Calculated properties

[r2SCAN] Ag2GeTeO6 (R3), neutral O vacancy, O-rich: defect formation energy = 2.19 eV
[r2SCAN] fct CoPt, (101) slab: adsorption energy of intact H2O (r²SCAN) = -0.56 eV
[r2SCAN+D4] Ta5Se2 (I4/mmm): magnetic moment = 0.00 μ_B/atom
[r2SCAN] WCoSi (Pnma) (remark: the magnetic order is undecided): largest atomic magnetic moment = 0.36 Bohr magnetons, μ_0M_s = 0.00 T, abs(P(E_F)) = 0.00 %, energy gain of the FM state over the most stable alternative spin configuration = -2 meV per magnetic atom
[r2SCAN+rVV10] CdTe, no spin: volume = 34.6 Å³/atom [observed: CdTe (F-43m): volume = 34.01 Å³/atom (diffraction)]
[r2SCAN] KAg7Rh8S16 (Cm): formation energy per atom = -0.51 eV/atom
[r2SCAN] Hf4O (Pm-3m), no spin: formation energy per atom = -1.11 eV/atom
[r2SCAN] K2Cd2O3 (P2_1/c): r2SCAN-calculated ε_inf = 4.18
[r2SCAN] NiCoTe2 (P-3m1): volume = 18.6 Å³/atom
[r2SCAN] Mn5Si3-type Ti5Si3, H(i): E_bind (single H interstitial) = 0.62 eV, volume change on inserting one H atom = -0.3 Å^3, net cell magnetic moment change ΔM for one added H atom = 0.00 Bohr magnetons
[HSE06] Cu2HgSiTe2S2 (C2): calculated minimum direct band gap = 1.01 eV
[r2SCAN] Hf2Ni12P7 (P-6): formation energy per atom = -0.74 eV/atom
[r2SCAN+rVV10, harmonic] AgSbTe (Pnma): minimum optical phonon frequency at q = 0 (r2SCAN, imaginary given as negative) = 13 cm^-1, ω_max(Γ) (r2SCAN, no LO-TO splitting) = 182 cm^-1, DFT (r2SCAN) frequency of the lowest-lying period-doubling lattice mode (imaginary taken as negative) = 10 cm^-1, r²SCAN minimum phonon frequency (negative if imaginary, otherwise set to 0) = 0 cm^-1, maximum phonon energy ħω_max (r²SCAN) = 187 cm^-1, ⟨ω_ph⟩ (r2SCAN) = 100 cm^-1
[HSE06] PrScO3 (Pnma): formation energy per atom = -3.61 eV/atom
[G₀W₀@r2SCAN, before the exciton] BiIn(BO3)2 (C2): calculated G0W0 band gap without excitonic effects = 5.94 eV
[r2SCAN] TlSmW2O8 (C2/m), neutral V(O), O-rich: defect formation energy = 5.00 eV
[r2SCAN, against HSE06's band edges] Y2Si2O7 (P2_1/m), Au(i): position of the defect's donor level below E_CBM = 2.86 eV, acceptor transition level relative to the valence band maximum = 4.22 eV, deepest defect level measured from the nearest band edge = 2.86 eV
[r2SCAN] LiAlSe2 (I-42d), neutral Al vacancy: vacancy-induced change in total magnetic moment = 1 Bohr magnetons
[r2SCAN] NdPtSb (P6_3mc): density ρ = 10.46 g/cm³, signed distance to the hull of all other phases (positive above) = 38 meV per atom, DOS(E_F) = 0.25 per eV per atom
[r2SCAN] Sc2NiSi3 (P6/mmm): modulus of rigidity = 75 GPa, tensile modulus = 185 GPa
[the study of doping limits (r2SCAN, against HSE06's band edges)] x-Ca2SiO4 (P21/c): n-type Fermi-level pinning position below the conduction band edge = 0.38 eV, p-type Fermi-level pinning energy above the valence-band maximum = 1.67 eV
[r2SCAN] AlTi3N2 MAX phase: formation energy per atom = -1.51 eV/atom
[r2SCAN] La2MgGeO6 (P2_1/c), (112) slab: ionization potential = 6.36 eV
[r2SCAN] Ta2NbPt3 (Pmma): modulus of rigidity = 125 GPa, tensile modulus = 322 GPa